Computed values

formula	space group	case	experimental value	functional	remark	highest zone-center phonon [cm⁻¹]
Mg2HgZn2S5	R3m	on the lattice of Mg2HgZn2Se5	-	GGA-PBEsol	without LO-TO splitting	322
α-SnS	-	-	-	GGA-PBEsol	doubtful: it relaxed to a cell whose proportions differ from the given one's by over 8%; without LO-TO splitting	275
hexagonal V3InC2	P6_3/mmc	-	-	PET-MAD-S 1.6 (machine-learned potential)	without LO-TO splitting	666
NiAs-type AlAs	P63/mmc	+2.4% biaxial strain in the (0001) plane, other dimensions held	unstrained AlAs (zinc blende, F-43m): highest zone-centre phonon 363 cm⁻¹ (Raman)	PET-MAD-S 1.6 (machine-learned potential)	without LO-TO splitting	376
TiAs	P-6m2	-	-	HSE06 hybrid DFT	without LO-TO splitting	258
tetragonal ScAsS	P4/nmm	-	-	GGA-PBEsol	without LO-TO splitting	284
chalcopyrite AgAlS2	I-42d	+2.4% biaxial strain in the (110) plane	-	GGA-PBEsol	without LO-TO splitting	420
wurtzite-derived Mg2PN3	-	-1% uniaxial strain along [001]	-	r2SCAN+D3(BJ)	without LO-TO splitting	1014
rhombohedral Lu2YBiO6	R3	-	-	r2SCAN meta-GGA	without LO-TO splitting	614
trigonal Ta4CN	P-3m1	-	-	GGA-PBEsol	without LO-TO splitting	666
tetragonal ordered Mg0.2Hg0.8S0.2Te0.8	I-4m2	-0.75% biaxial strain in the (001) plane	-	N12	without LO-TO splitting	259
trigonal Ti6Ga2O	P-3m1	-	-	DFT-LDA	without LO-TO splitting	534